formula  symmetry  system  theory  long-wave refractive index by independent particles  long-wave birefringence by independent particles  experiment
chalcopyrite ZnSnP2  I-42d  gap: HSE06, wavelength: 589, thickness: 500  r²SCAN+rVV10 with independent particles and HSE06's gap, at long wavelengths  3.15  0.024  -
In2Si2O7  C2/m  gap: HSE06, wavelength: 589, thickness: 500  r²SCAN with independent particles and HSE06's gap, at long wavelengths  1.74  0.064  -
ZnMn4O5  I-4  gap: HSE06, wavelength: 589, thickness: 500  r²SCAN+U with independent particles and HSE06's gap, at long wavelengths  2.01  0.009  -
cubic CdIn2S4  -  gap: G0W0, wavelength: 480, thickness: 500  r²SCAN+rVV10 with independent particles and G0W0's gap, at long wavelengths  2.46  0.000  refractive index = 2.55
BeCO3  Ama2  gap: HSE06, wavelength: 589, thickness: 500  r²SCAN with independent particles and HSE06's gap, at long wavelengths  1.55  0.137  -
NaAg(NO2)2  Cm  gap: HSE06, wavelength: 589, thickness: 500  r²SCAN with independent particles and HSE06's gap, at long wavelengths  1.74  0.454  -
Ba3Er4O9  R3  gap: HSE06, wavelength: 589, thickness: 500  PBE with independent particles and HSE06's gap, at long wavelengths  1.97  0.022  -
infinite-layer SrFeO2  P4/mmm  gap: own, wavelength: 589, thickness: 500  r²SCAN+U with independent particles and r²SCAN+U's gap, at long wavelengths  2.22  0.225  -
KSc2InSe4  P2/m  gap: HSE06, wavelength: 589, thickness: 500  r²SCAN with independent particles and HSE06's gap, at long wavelengths  2.82  0.081  -
LuCuS2  Pnma  gap: HSE06, wavelength: 589, thickness: 500  r²SCAN+rVV10 with independent particles and HSE06's gap, at long wavelengths  2.62  0.118  -
Ti2SiO5  I41/amd  gap: HSE06, wavelength: 589, thickness: 500  r²SCAN with independent particles and HSE06's gap, at long wavelengths  2.21  0.299  -
CsPbBiF6  P-1  gap: HSE06, wavelength: 589, thickness: 500  r²SCAN with independent particles and HSE06's gap, at long wavelengths  1.68  0.010  -
Ba3SiO3  I-42m  gap: HSE06, wavelength: 808, thickness: 500  r²SCAN with independent particles and HSE06's gap, at long wavelengths  2.73  0.238  -
Mg2CoH5  I4mm  gap: HSE06, wavelength: 589, thickness: 500  r²SCAN with independent particles and HSE06's gap, at long wavelengths  2.44  0.303  -
Rb2LiIrF6  Fm-3m  gap: HSE06, wavelength: 589, thickness: 500  r²SCAN with independent particles and HSE06's gap, at long wavelengths  1.58  0.000  -
KLiS2O7  P1  gap: HSE06, wavelength: 589, thickness: 500  r²SCAN with independent particles and HSE06's gap, at long wavelengths  1.51  0.010  -
magnesiochromite (MgCr2O4)  -  gap: HSE06, wavelength: 589, thickness: 500  r²SCAN+U with independent particles and HSE06's gap, at long wavelengths  1.98  0.002  refractive index = 2 (picrochromite, cubic, at 589 nm)
Cu3Hg2S2Cl3  C2/m  gap: HSE06, wavelength: 589, thickness: 500  r²SCAN+rVV10 with independent particles and HSE06's gap, at long wavelengths  2.40  0.239  -
RbZn4P3  P4/mmm  gap: HSE06, wavelength: 589, thickness: 500  r²SCAN with independent particles and HSE06's gap, at long wavelengths  2.97  0.131  -
LiTl2AgTe2  P-4m2  gap: HSE06, wavelength: 589, thickness: 500  r²SCAN+rVV10 with independent particles and HSE06's gap, at long wavelengths  3.31  0.111  -
CdAs2  Pna21  gap: HSE06, wavelength: 589, thickness: 500  r²SCAN+rVV10 with independent particles and HSE06's gap, at long wavelengths  3.18  0.094  CdAs2 (I4122): size of the birefringence = 0.3 (at 10000 nm, optically positive, infrared dispersion of the refractive indices)
EuSiF6  R-3m  gap: HSE06, wavelength: 589, thickness: 500  r²SCAN with independent particles and HSE06's gap, at long wavelengths  1.49  0.017  -
Ca5Mn4O10  C2  gap: HSE06, wavelength: 589, thickness: 500  r²SCAN+U with independent particles and HSE06's gap, at long wavelengths  1.97  0.156  -
Ba2AlH7  C2/c  gap: G0W0, wavelength: 589, thickness: 500  r²SCAN with independent particles and G0W0's gap, at long wavelengths  1.88  0.029  -
Lu3GaO6  Cmc21  gap: HSE06, wavelength: 589, thickness: 500  r²SCAN with independent particles and HSE06's gap, at long wavelengths  1.94  0.034  -
BaTa2O6  P-31m  gap: HSE06, wavelength: 589, thickness: 500  r²SCAN with independent particles and HSE06's gap, at long wavelengths  1.91  0.061  -
NbMo2Te5I  R3m  gap: HSE06, wavelength: 589, thickness: 500  r²SCAN+rVV10 with independent particles and HSE06's gap, at long wavelengths  3.84  0.801  -
NaMgP  Pnma  gap: HSE06, wavelength: 400, thickness: 500  r²SCAN with independent particles and HSE06's gap, at long wavelengths  2.62  0.044  -
Cu3PSeS3  Pmn21  gap: HSE06, wavelength: 589, thickness: 500  r²SCAN+rVV10 with independent particles and HSE06's gap, at long wavelengths  2.91  0.111  -
AcTeBr  Pnma  gap: HSE06, wavelength: 589, thickness: 500  r²SCAN+D4 with independent particles and HSE06's gap, at long wavelengths  2.55  0.074  -
LiH6AsO6  P3  gap: HSE06, wavelength: 589, thickness: 500  r²SCAN+rVV10 with independent particles and HSE06's gap, at long wavelengths  1.65  0.026  -
TaI2Cl2  Immm  gap: G0W0, wavelength: 450, thickness: 500  r²SCAN+rVV10 with independent particles and G0W0's gap, at long wavelengths  2.35  0.220  -